First-principles data

formula  symmetry  case  experiment  functional  remark  top optical phonon [cm⁻¹]
Co4GePb  P-6m2  -  -  SevenNet-0 (machine-learned potential)  without LO-TO splitting  233
HfZrTi2O8  I-4  -  -  DFT (PBE)  without LO-TO splitting  751
CoCdSi2As2  R3m  -  -  SevenNet-l3i5 (machine-learned potential)  without LO-TO splitting  365
AuCu3O2  R-3m  -  -  SevenNet-l3i5 (machine-learned potential)  without LO-TO splitting  614
ScSbSe3  R3m  -  -  DFT-LDA  without LO-TO splitting  273
Ga7AlN8  P-4m2  -  -  DFT (PBEsol)  without LO-TO splitting  770
Ni3AuCu2Sn2  Pm  -  -  PET-OMat-S (machine-learned potential)  without LO-TO splitting  217
B2 TaMo  -  +1.5% biaxial (111) strain at constant perpendicular cell length  -  SevenNet-l3i5 (machine-learned potential)  without LO-TO splitting  151
Al8Te3Se3S2  P3m1  -  -  MACE-MPA-0+D3(BJ) (machine-learned potential)  without LO-TO splitting  408
CuAu-ordered InGaP2  P-4m2  -  InGaP2 (alloy, F-43m): highest zone-centre phonon = 372 cm⁻¹ (infrared transmission)  GFN1-xTB (tight binding)  without LO-TO splitting  334
Sn2Zn2Se3Te  P4/mmm  -  -  PET-OMAD-S (machine-learned potential)  without LO-TO splitting  166
TiN  -  +2.25% biaxial (001) strain at constant perpendicular cell length  -  PET-OMAD-S (machine-learned potential)  without LO-TO splitting  527
GeCo  Pm-3m  -  -  DFT (PBE)  without LO-TO splitting  167
Ni2Cu2N  P4/mmm  -  -  SevenNet-0 (machine-learned potential)  without LO-TO splitting  719
YNbC2  R-3m  -  -  MACE-MPA-0 (machine-learned potential)  without LO-TO splitting  552
WMo2  Fmmm  +0.75% isotropic strain within the (001) plane  -  DFT (PBE)  without LO-TO splitting  232
Ga-I  -  +1% biaxial (100) strain at constant perpendicular cell length  unstrained Ga (Cmce): highest zone-centre phonon = 246 cm⁻¹ (Raman scattering)  SevenNet-0 (machine-learned potential)  doubtful: it relaxed to a cell whose proportions differ from the given one's by over 8%; without LO-TO splitting  177
TaNb4N5  C2/m  -  -  MACE-MPA-0 (machine-learned potential)  without LO-TO splitting  557
Sc2Sb2SeTe5  R3m  -  -  SevenNet-0+D3(BJ) (machine-learned potential)  without LO-TO splitting  219
zinc-blende InSb  F-43m  -2% biaxial strain in the (111) plane  unstrained InSb (F-43m): highest zone-centre phonon = 179.5 cm⁻¹ (300 K, THz-TDS and far-FTIR reflectivity)  PBE+D4  without LO-TO splitting  182
Hg4SSe2Te  Amm2  -  -  Stillinger-Weber (force field)  without LO-TO splitting  324
wurtzite InP  P63mc  +1% biaxial strain in the (0001) plane  InP (F-43m): highest zone-centre phonon = 304 cm⁻¹ (at room temperature, by Raman scattering, on a single crystal)  PET-OMAD-S+D3(BJ) (machine-learned potential)  without LO-TO splitting  335
In5P2AsBi2  Cm  -  -  PET-OMAD-S (machine-learned potential)  without LO-TO splitting  305
PdIn  Pm-3m  under uniaxial strain of -1.5% in the [001] direction, other dimensions fixed  -  PET-MAD-S 1.6 (machine-learned potential)  without LO-TO splitting  140